When Na2O2 (P-62m) is measured, the formation enthalpy is -510.9 kJ/mol (298 K). the sodium oxide Na$_{2}$O$_{2}$ (P-62m, #189) was studied in LAK, where its heat of formation equals -1.27 eV atom⁻¹. h-HoMnO$_{3}$ was studied in B3LYP, where its heat of formation equals -3.08 eV atom⁻¹. Measurements on Cr3C2 (Pnma) find a formation enthalpy of -87.8 kJ/mol, or -0.182 eV/atom (orthorhombic, 298 K). orthorhombic Cr$_{3}$C$_{2}$ was studied in PBE+D3, where its heat of formation equals -0.16 eV atom⁻¹. the sodium zinc tin sulfide Na$_{2}$ZnSn$_{2}$S$_{6}$ (Fdd2, #43) was studied in HSE06, corrected for spin-orbit coupling, where its heat of formation equals -0.81 eV atom⁻¹. As measured, KTaO3 (Pm-3m) has a formation enthalpy of -1408 kJ/mol (perovskite, powder, calorimetry). the potassium tantalum oxide KTaO$_{3}$ (Pm-3m, #221) was studied in MS2, where its heat of formation equals -2.71 eV atom⁻¹. In the lab, Mn2Sb (P4/nmm) shows a formation enthalpy of -27.6 kJ/mol (powder, 298 K, high-temperature direct synthesis calorimetry). tetragonal Mn2Sb (P4/nmm) was studied in HSE, where its heat of formation equals -0.21 eV atom⁻¹. Experiment gives UB2 (P6/mmm) a formation enthalpy of -164.43 kJ/mol (298 K). AlB2-type UB$_{2}$ was studied in B3LYP, where its heat of formation equals -0.62 eV atom⁻¹. the molybdenum antimonide Mo$_{3}$Sb$_{7}$ (Im-3m, #229) was studied in HSEsol, where its heat of formation equals -0.08 eV atom⁻¹. Within r2SCAN+D4, Li$_{2}$CdGeS$_{4}$ (Pmn2$_{1}$, #31) is found to have a heat of formation of -1.01 eV atom⁻¹. Sc3CrO6 (R-3) was studied in vdW-DF3-opt2, where its heat of formation equals -3.38 eV atom⁻¹. Within RPBE, EuPd2Si2 (I4/mmm) is found to have a heat of formation of -0.80 eV atom⁻¹. SnGeS$_{3}$ (P2$_{1}$/c, #14) was studied in RPBE (remark: it relaxed far from the starting structure), where its heat of formation equals -0.38 eV atom⁻¹. Measurements on MoI2 (Cmce) find a formation enthalpy of -105 kJ/mol. Within rVV10, MoI2 (Cmce) is found to have a heat of formation of -0.30 eV atom⁻¹. chalcopyrite CuAlTe$_{2}$ was studied in r²SCAN, where its heat of formation equals -0.42 eV atom⁻¹. Measurements on Ca3Al2Si3O12 (Ia-3d) find a formation enthalpy of -6632.8 kJ/mol (grossular, 298 K, calorimetry). Within HSE06+D3, Ca$_{3}$Al$_{2}$Si$_{3}$O$_{12}$ (Ia-3d, #230) is found to have a heat of formation of -3.27 eV atom⁻¹. As measured, ErPt3 (Pm-3m) has a formation enthalpy of -370 kJ/mol (give or take 0.019, by direct synthesis calorimetry). intermetallic ErPt$_{3}$ (Pm-3m, #221) was studied in LAK, where its heat of formation equals -1.08 eV atom⁻¹. Within r2SCAN+rVV10, the rubidium gold iodide RbAuI$_{3}$ (C2/m, #12) is found to have a heat of formation of -0.75 eV atom⁻¹. Measurements on MnSO4 (Cmcm) find a formation enthalpy of -1064 kJ/mol (298 K). Within RPA, MnSO$_{4}$ (Cmcm, #63) (structure optimized with r2SCAN+U) (remark: from α-Mn and O₂ molecules) is found to have a heat of formation of -1.75 eV atom⁻¹. Experiment gives Zn4Si2O7(OH)2·H2O (Imm2) a formation enthalpy of -3865 kJ/mol for Zn4Si2H4O10 (298.15 K, melt solution calorimetry). hemimorphite (Zn$_{4}$Si$_{2}$O$_{7}$(OH)$_{2}$·H$_{2}$O) was studied in r2SCAN0, where its heat of formation equals -1.96 eV atom⁻¹. AgAlTe2 (I-42d) was studied in PBE+D3, where its heat of formation equals -0.26 eV atom⁻¹. Zn$_{2}$P$_{2}$S$_{6}$ (C2/m, #12) was studied in RPBE, where its heat of formation equals -0.37 eV atom⁻¹. Ba$_{4}$B$_{11}$O$_{20}$F (Cmc2$_{1}$, #36) was studied in HSEsol, where its heat of formation equals -2.89 eV atom⁻¹. Within BLYP, Eu$_{2}$ZnGe$_{2}$OS$_{6}$ (P-42$_{1}$m, #113) is found to have a heat of formation of -1.27 eV atom⁻¹. full-Heusler Fe$_{2}$MnSi was studied in RPBE, where its heat of formation equals -0.30 eV atom⁻¹.